DFT results

compound  space group  case  functional  remark  result  experimental value
Cd3Mn3S2Se4  P-3m1  -  TM  not the ground state  net spin moment 1.18 μB per atom  -
Ba2MgSeO6  Fm-3m  -  mTASK  -  calculated electronic band gap 2.62 eV  -
Ag2HgSnSTe3  Cm, monoclinic  -  HSE06  -  calculated Eg^dir 0.429 eV  -
Ca4Cl3FAt4  I-42m, tetragonal  -  r²SCAN+D3(BJ)-ATM  -  formation energy -2.43 eV atom⁻¹  -
LiAg3I4  I-42m, tetragonal  +2% isotropic strain within the (001) plane  PBEsol  -  lowest optical-branch frequency at the BZ center (negative for an imaginary mode) 28.13 1/cm; orientationally averaged electronic relative permittivity εr,∞ 4.777; long-wavelength index of refraction (isotropic average) 2.186; birefringence n∥ − n⊥ relative to the optic axis -0.035  -
Cd2ZnS2Te  Imm2  -  LDA  -  formation energy -0.58 eV atom⁻¹  -
ordered Mg0.8Zn0.2Se  I-4m2, tetragonal  -  PBEsol  -  Debye temperature derived from elastic moduli 245.5 K  -
Fe3Ti2Si  P-3m1, trigonal  -  PBEsol  -  incompressibility 236 GPa  -
AlSbO4  P2_1, monoclinic  -  HISS+SOC  -  calculated Eg^dir 6.212 eV  -
Ca2Mn4PbGe3  Amm2  -  LDA  -  net spin moment 0.79 μB per atom  -
NaCaYF6  P3, trigonal  -  PBEsol  -  CBM effective mass 0.57 m0  -
HfPdGe  F-43m  on the lattice of TiPdGe  PBEsol  -  lowest optical-branch frequency at the BZ center (negative for an imaginary mode) 202.0 1/cm  -
corundum-type In2S3  -  [0001], [1-100] shear strain component = +4.5%  PET-OMAD-S (machine-learned potential)  without LO-TO splitting  highest optical phonon frequency at Γ 345 1/cm  unstrained In2S3 (tetragonal defect spinel, I41/amd): highest zone-centre phonon = 367 cm⁻¹ (Raman scattering)
Ta2SiC  R-3m, rhombohedral  -  PET-MAD-S 1.6 (machine-learned potential)  -  volume 13.7 Å3/atom  -
In2Al5P7  I-4m2, tetragonal  -  HISS+SOC  -  calculated electronic band gap 2.40 eV  -
AuZn5  P-62m, hexagonal  -  MACE-MPA-0 (machine-learned potential)  -  volume 15.1 Å3/atom  -